Simulation summary

| formula | symmetry | system | functional | volume [Å³ per atom] | expt. |
|---|---|---|---|---|---|
| V<sub>2</sub>MgO<sub>6</sub> | C2/c | - | PBEsol | 13.6 | V2MgO6 (C2/m): volume = 11.28 Å³/atom (diffraction) |
| GdTe2O5Cl | Pmma | - | r2SCAN+rVV10 | 14.2 | - |
| SrCoTe<sub>2</sub>O<sub>6</sub> | P2<sub>1</sub> | - | r2SCAN+U | 15.1 | - |
| trigonal NaVMoCl6 | P312 | - | r2SCAN+U+rVV10 | 24.3 | - |
| CrCl<sub>2</sub> | Pnnm | - | r²SCAN | 23.2 | volume = 23.00 Å³/atom (diffraction) |
| IrReTa<sub>2</sub> | Fm-3m | - | r²SCAN | 16.2 | - |
| Mn<sub>2</sub>Cs<sub>3</sub>F<sub>9</sub> | C2 | - | r2SCAN+U+rVV10 | 18.2 | - |
| ScAgS<sub>2</sub> | R-3m | - | r²SCAN | 19.4 | - |
| BiSrCs | P4/nmm | - | PBE | 51.4 | - |
| TlNiCoSe2 | I-4m2 | - | r²SCAN | 20.5 | - |
| BeCaAs<sub>2</sub> | Imm2 | - | r²SCAN | 19.2 | - |
| Mo<sub>3</sub>Zn<sub>2</sub>O<sub>8</sub> | R3m | no spin | r²SCAN | 11.4 | Mo3Zn2O8 (P63mc): volume = 11.00 Å³/atom (18 K, diffraction) |
| AlTlLiF<sub>5</sub> | Cc | - | r²SCAN | 13.7 | - |
| Re<sub>7</sub>Zr<sub>4</sub>Si<sub>6</sub> | Im-3m | no spin | r²SCAN | 15.8 | - |
| Cs3Rb2(SCN)5 | Cm | - | r²SCAN | 26.6 | - |
| Pt<sub>2</sub>PdGd | P4/mmm | - | r²SCAN | 17.5 | - |
| ReOCl<sub>3</sub> | C2/m | - | r2SCAN+rVV10 | 20.8 | - |
| Mn<sub>4</sub>Li<sub>3</sub>NaF<sub>20</sub> | I4<sub>1</sub>/a | - | r2SCAN+rVV10 | 11.7 | - |
| Sr2Mn5As4F2 | P-4m2 | - | r²SCAN | 19.9 | - |
| GaPt<sub>4</sub>Y | P-6m2 | - | r²SCAN | 18.0 | - |
| NbCuCs<sub>2</sub>Se<sub>4</sub> | Fddd | - | r2SCAN+rVV10 | 32.8 | volume = 33.39 Å³/atom (293 K, diffraction) |
| Au<sub>2</sub>Mg | I4/mmm | - | r²SCAN | 17.6 | - |
| Ta4WSi3 | I4/mcm | - | r²SCAN | 15.4 | - |
| FeCrO4 | Cmcm | - | r²SCAN | 11.8 | - |